Within r2SCAN+rVV10, rhombohedral Li3NiMn4O8 (space group R-3m) is found to have a max. atomic moment of 4.01 Bohr magnetons, a spontaneous magnetization of 0.71 T and an energy of the lowest non-ferromagnetic order relative to the ferromagnetic state of -102.1 meV per magnetic atom.
Within r2SCAN+U, orthorhombic NaFe2OF5 (space group Imm2) is found to have a max. atomic moment of 3.81 Bohr magnetons, a spontaneous magnetization of 0.00 T and an energy of the lowest non-ferromagnetic order relative to the ferromagnetic state of -232 meV per magnetic atom.
trigonal V5F12 (space group P312) was studied in r2SCAN+U, where its max. atomic moment equals 2.23 Bohr magnetons, its spontaneous magnetization equals 0.40 T, its absolute value of the spin polarization at E_F equals 100 % and its energy of the lowest non-ferromagnetic order relative to the ferromagnetic state equals -35.7 meV per magnetic atom.
Within DFT-r2SCAN, rhombohedral CeFe3Pd12 (space group R-3m) is found to have a max. atomic moment of 3.66 Bohr magnetons, a spontaneous magnetization of 0.63 T, an absolute value of the spin polarization at E_F of 30 % and an energy of the lowest non-ferromagnetic order relative to the ferromagnetic state of 24 meV per magnetic atom.
Within DFT-r2SCAN, monoclinic Y4Mg3Co2 (space group P2/m) is found to have a max. atomic moment of 1.30 Bohr magnetons, a spontaneous magnetization of 0.00 T, an absolute value of the spin polarization at E_F of 0.0 % and an energy of the lowest non-ferromagnetic order relative to the ferromagnetic state of -3 meV per magnetic atom.
cubic MgNi3O4 (space group Pm-3m) was studied in DFT-r2SCAN, where its max. atomic moment equals 1.57 Bohr magnetons, its spontaneous magnetization equals 0.00 T and its energy of the lowest non-ferromagnetic order relative to the ferromagnetic state equals -183 meV per magnetic atom.
Within DFT-r2SCAN, monoclinic BaCrRuH6 (space group Cc) is found to have a max. atomic moment of 2.67 Bohr magnetons, a spontaneous magnetization of 0.00 T and an energy of the lowest non-ferromagnetic order relative to the ferromagnetic state of -6.2 meV per magnetic atom.
orthorhombic V3CoB2 (space group Amm2) was studied in DFT-PBE, where its max. atomic moment equals 1.07 Bohr magnetons, its spontaneous magnetization equals 0.09 T and its absolute value of the spin polarization at E_F equals 31 %.
Within DFT-r2SCAN, tetragonal EuTa2Os4Si2 (space group I4/mmm) is found to have a max. atomic moment of 6.62 Bohr magnetons, a spontaneous magnetization of 0.00 T, an absolute value of the spin polarization at E_F of 0.0 % and an energy of the lowest non-ferromagnetic order relative to the ferromagnetic state of -13 meV per magnetic atom.
As measured, KCrF3 (C2/m) has an ordered moment of 3.34 μB (monoclinic perovskite (I112/m), for Cr, 10 K, neutron powder diffraction). Within DFT-r2SCAN, monoclinic KCrF3 (potassium chromium trifluoride) (space group C2/m) is found to have a max. atomic moment of 3.09 Bohr magnetons, a spontaneous magnetization of 0.00 T and an energy of the lowest non-ferromagnetic order relative to the ferromagnetic state of -4 meV per magnetic atom.
Within DFT-PBE, rhombohedral AgMnF4 (space group R-3) is found to have a max. atomic moment of 3.12 Bohr magnetons, a spontaneous magnetization of 0.50 T and an energy of the lowest non-ferromagnetic order relative to the ferromagnetic state of 6 meV per magnetic atom.
When BaMnO3 (P63/mmc) is measured, the ordered moment is 1.31 μB (for Mn, 1.7 K, neutron powder diffraction). 2H-BaMnO3 (space group P63/mmc) was studied in DFT-HSE06, where its max. atomic moment equals 2.54 Bohr magnetons, its spontaneous magnetization equals 0.00 T and its energy of the lowest non-ferromagnetic order relative to the ferromagnetic state equals -122 meV per magnetic atom.
orthorhombic Pb2CuF6 (space group Cmce) was studied in DFT-r2SCAN, where its max. atomic moment equals 0.77 Bohr magnetons, its spontaneous magnetization equals 0.09 T and its energy of the lowest non-ferromagnetic order relative to the ferromagnetic state equals 0.0 meV per magnetic atom.
Cr2P2O7 (space group C2/m) was studied in r2SCAN+U+rVV10, where its max. atomic moment equals 3.12 Bohr magnetons, its spontaneous magnetization equals 0.00 T and its energy of the lowest non-ferromagnetic order relative to the ferromagnetic state equals -7 meV per magnetic atom.
Within DFT-r2SCAN, cubic Rh2HfGa (space group Fm-3m) is found to have a max. atomic moment of 0.19 Bohr magnetons, a spontaneous magnetization of 0.08 T, an absolute value of the spin polarization at E_F of 19 % and an energy of the lowest non-ferromagnetic order relative to the ferromagnetic state of 2.6 meV per magnetic atom.
Within r2SCAN+U, Rb2CdFeF6 (space group Immm) is found to have a max. atomic moment of 3.48 Bohr magnetons, a spontaneous magnetization of 0.00 T and an energy of the lowest non-ferromagnetic order relative to the ferromagnetic state of -3 meV per magnetic atom.
Experiment gives BaFe2O4 (gamma, stuffed tridymite, orthorhombic Cmc2_1, Cmc21) an ordered moment of 3.74 μB (for Fe, 300 K, neutron powder diffraction). Within r2SCAN+U+rVV10, orthorhombic BaFe2O4 (barium monoferrite) (space group Ama2) is found to have a max. atomic moment of 3.65 Bohr magnetons, a spontaneous magnetization of 0.00 T and an energy of the lowest non-ferromagnetic order relative to the ferromagnetic state of -321 meV per magnetic atom.
orthorhombic CsLiWBr6 (space group Pmmm) was studied in r2SCAN+rVV10, where its max. atomic moment equals 1.22 Bohr magnetons, its spontaneous magnetization equals 0.00 T and its energy of the lowest non-ferromagnetic order relative to the ferromagnetic state equals -59 meV per magnetic atom.
Within DFT-PBE, cubic LiCr2Te4 (space group Fd-3m) is found to have a max. atomic moment of 2.91 Bohr magnetons, a spontaneous magnetization of 0.33 T, an absolute value of the spin polarization at E_F of 46 % and an energy of the lowest non-ferromagnetic order relative to the ferromagnetic state of 43 meV per magnetic atom.
Within DFT-r2SCAN, monoclinic CaFe2S4 (space group C2/c) is found to have a max. atomic moment of 3.32 Bohr magnetons, a spontaneous magnetization of 0.00 T and an energy of the lowest non-ferromagnetic order relative to the ferromagnetic state of -520 meV per magnetic atom.
monoclinic TlCrCl3 (space group C2/c) was studied in DFT-r2SCAN, where its max. atomic moment equals 3.37 Bohr magnetons, its spontaneous magnetization equals 0.00 T and its energy of the lowest non-ferromagnetic order relative to the ferromagnetic state equals -42 meV per magnetic atom.
triclinic KMn(SeO4)2 (space group P-1) was studied in DFT-r2SCAN, where its max. atomic moment equals 3.27 Bohr magnetons, its spontaneous magnetization equals 0.00 T and its energy of the lowest non-ferromagnetic order relative to the ferromagnetic state equals -2 meV per magnetic atom.
In the lab, KCoAsO4 (R-3) shows a saturation moment per atom of 0.3143 μB (powder, in a saturating field, 2 K, SQUID magnetisation). rhombohedral KCoAsO4 (space group R-3) was studied in DFT-r2SCAN, where its max. atomic moment equals 2.57 Bohr magnetons and its spontaneous magnetization equals 0.00 T.
tetragonal FeBrF2 (space group P4/nmm) was studied in r2SCAN+rVV10, where its max. atomic moment equals 3.78 Bohr magnetons, its spontaneous magnetization equals 0.00 T and its energy of the lowest non-ferromagnetic order relative to the ferromagnetic state equals -163 meV per magnetic atom.